Simulation summary

Task: estimate the DFT (r2SCAN) result for orthorhombic NbMg2LaN4 (space group Pmn21, no. 31).
Answer: E_f -1.30 eV per atom

Task: estimate the DFT (r2SCAN) result for monoclinic Hf8ON2 (space group C2/m, no. 12).
Answer: ρ 13.3 g/cm³

Task: estimate the hybrid DFT (HSE06) result for trigonal TiGa2F6 (space group P-3m1, no. 164).
Answer: calculated band gap 1.23 eV

Q: What does DFT (r2SCAN) give for tetragonal In2PdRh (space group P4/mmm, no. 123)?
A: The avg. Bader charge (Rh) is -0.71 e, the avg. Bader charge (Pd) is -0.60 e and the avg. Bader charge (In) is 0.65 e.

Task: estimate the DFT (r2SCAN) result for Mg5Ag4Ga (space group P4/mmm).
Answer: wavelength at the reflectance minimum 630 nm and R at the reflectance dip 76 %

Task: estimate the r²SCAN+rVV10 result for wurtz-kesterite SnCdAg2S4.
Answer: bandgap pressure coefficient αP 18.2 meV/GPa, calculated band-gap deformation potential dE_g/d ln V -1.07 eV, calculated direct-gap volume deformation potential aV -1.07 eV and bulk modulus 59.0 GPa

Task: estimate the DFT (r2SCAN) result for orthorhombic ZnRhLa (space group Pnma, no. 62).
Answer: E_f -0.70 eV per atom

Q: What does DFT (r2SCAN) give for monoclinic AgCu3La3 (space group C2/m, no. 12)?
A: The dNN(Cu–Cu) is 2.48 Å, the first-neighbor distance r(Cu–Ag) is 2.63 Å, the first-neighbor distance r(La–Ag) is 3.08 Å and the first-neighbor distance r(La–Cu) is 3.09 Å.

Q: What does DFT (r2SCAN) give for rhombohedral BiCaO3 (space group R3, no. 146)?
A: The energy offset between the first and second valence bands is 1.15 eV.

Q: What does DFT (r2SCAN) give for monoclinic Ni5VTi6 (space group P2/m, no. 10)?
A: The (ρλ)_max (worst transport axis) is 23.3 ×10⁻¹⁶ Ω m² and the transport spin polarization is -30 %.

Task: estimate the DFT (r2SCAN) result for orthorhombic Al2FeMn (space group Pmm2, no. 25).
Answer: net spin moment 0.00 μ_B/atom
Measurements on Al2FeMn (alloy, Pm-3m) find a saturation moment per atom of 0.44 μB (2 K, SQUID).

Q: What does DFT (r2SCAN) give for Ba3Rh2In3 (space group Cmcm)?
A: The plasma energy is 2.53 eV, the rms Fermi velocity ⟨v_F²⟩^(1/2) is 3.30 ×10⁵ m/s, the product of electrical resistivity ρ and carrier mean free path λ is 27.2 ×10⁻¹⁶ Ω m², the smallest intraband plasma frequency is 1.66 eV, the ħω_p (max) is 3.25 eV and the ρ × λ (best axis) is 17.0 ×10⁻¹⁶ Ω m².

Task: estimate the r²SCAN+rVV10 result for TaMoS4 (space group Pm).
Answer: mean Bader atomic volume of tantalum 12.1 Å³, mean Bader atomic volume of molybdenum 12.9 Å³ and mean Bader atomic volume of sulfur 21.8 Å³

Task: estimate the DFT (r2SCAN) result for NaHfO(PO4) (space group C2/c).
Answer: r2SCAN-calculated gap in the absence of spin-orbit effects 5.18 eV

Task: estimate the DFT (r2SCAN) result for monoclinic GaAg5 (space group C2/m, no. 12).
Answer: real relative permittivity (n² − k²) at 633 nm -17 and imaginary permittivity ε″ at 633 nm 9.1

Q: What does DFT (r2SCAN) give for trigonal PtPdBaO6 (space group P312, no. 149)?
A: The first-neighbor distance r(Pt–O) is 1.96 Å, the first-neighbor distance r(Pd–O) is 1.98 Å and the first-neighbor distance r(Ba–O) is 2.67 Å.

Q: What does r²SCAN+U+rVV10 give for monoclinic Fe2CsCl6 (space group C2, no. 5)?
A: The volume per atom is 32.4 Å³/atom.

Q: What does r²SCAN+rVV10 give for monoclinic NpScBa2S6 (space group P21/c, no. 14)?
A: The E_f is -2.12 eV per atom.

Task: estimate the DFT (r2SCAN) result for tetragonal AlCu4Y5 (space group P4/mmm, no. 123).
Answer: unscreened Drude plasma frequency ħω_p 3.91 eV, lowest principal unscreened plasma frequency 3.13 eV, lowest plasmon energy 12.26 eV, −Re(ε)/Im(ε) at a wavelength of 633 nm 0.07, opaque-surface solar absorptance α_sol 43 % and fraction of daylight transmitted by a 10-nm-thick film 36 %

Task: estimate the DFT (r2SCAN) result for Hf2ZrTaFe8 (space group P3m1).
Answer: electronic density of states at the Fermi level N(EF) 0.58 per eV per atom

Task: estimate the DFT (r2SCAN) result for hexagonal SnCuSm (space group P63mc, no. 186).
Answer: imaginary part of the interband dielectric function at 0.5 eV 0.97, imaginary part of the interband dielectric function at 0.75 eV 10, imaginary part of the interband dielectric function at 1 eV 21, imaginary part of the interband dielectric function at 1.25 eV 19, imaginary part of the interband dielectric function at 1.5 eV 18 and imaginary part of the interband dielectric function at 2 eV 30

Q: What does r²SCAN+rVV10 shifted to the HSE06 gap give for monoclinic Sn2AgLaSe4 (space group P2/m, no. 10)?
A: The calculated onset–gap separation (E_onset − E_gap) is 0.55 eV, the photon energy at which the direct absorption coefficient reaches 10 μm⁻¹ is 2.01 eV, the direct optical absorption coefficient α at λ = 589 nm is 17 per μm and the photovoltaic efficiency limit of a 0.5 μm film from direct optical transitions is 19.6 %.

Task: estimate the r²SCAN+rVV10 result for triclinic C28H26Mn2N4O10 (space group P-1, no. 2).
Answer: magnetic polarization J 0.18 T

Q: What does DFT (r2SCAN) give for Ni5Si (space group Amm2)?
A: The net spin moment is 0.33 μ_B/atom.

Task: estimate the DFT (r2SCAN) result for AgCrS2 (space group R3m).
Answer: CBM effective mass 0.71 m_0

Q: What does r²SCAN+U give for tetragonal GaFe4Y3O12 (space group I-42d, no. 122)?
A: The effective mass of conduction electrons within the a–b plane is 1.9 m_0 and the electron effective mass along c is 1.6 m_0.

Task: estimate the DFT (r2SCAN) result for tetragonal GaInCa2 (space group P4/mmm, no. 123).
Answer: unscreened Drude plasma frequency ħω_p 5.94 eV, lowest principal unscreened plasma frequency 5.54 eV, lowest plasmon energy 11.21 eV, −Re(ε)/Im(ε) at a wavelength of 633 nm 1.0, opaque-surface solar absorptance α_sol 31 % and fraction of daylight transmitted by a 10-nm-thick film 41 %

Task: estimate the DFT (r2SCAN) result for V6GaAl (space group Pm-3).
Answer: net spin moment 0.00 μ_B/atom

Task: estimate the r²SCAN+U+rVV10 result for triclinic MnHg2KBr8 (space group P-1, no. 2).
Answer: site-resolved magnetic moment (Mn) 3.99 μB

Task: estimate the DFT (r2SCAN) result for Sr2TaPt7P3 (space group I-4m2).
Answer: 5d-projected electron count per Ta site in the occupied bands 3.7, centre of gravity of the occupied Ta 5d states with respect to the Fermi energy -4.38 eV, 5d-projected electron count per Pt site in the occupied bands 8.9, centre of gravity of the occupied Pt 5d states with respect to the Fermi energy -4.11 eV, 3p-projected electron count per P site in the occupied bands 3.9 and centre of gravity of the occupied P 3p states with respect to the Fermi energy -4.60 eV

Q: What does DFT (r2SCAN) give for Y3Ir2PtZn3 (space group P-62m)?
A: The electronic density of states at the Fermi level N(EF) is 0.56 per eV per atom.

Task: estimate the DFT (r2SCAN) result for orthorhombic Sn2ZnY3 (space group Pnma, no. 62).
Answer: 4d-projected electron count per Y site in the occupied bands 2.1, centre of gravity of the occupied Y 4d states with respect to the Fermi energy -1.81 eV, 3d-projected electron count per Zn site in the occupied bands 9.9, centre of gravity of the occupied Zn 3d states with respect to the Fermi energy -7.68 eV, 5s-projected electron count per Sn site in the occupied bands 1.4 and centre of gravity of the occupied Sn 5s states with respect to the Fermi energy -7.76 eV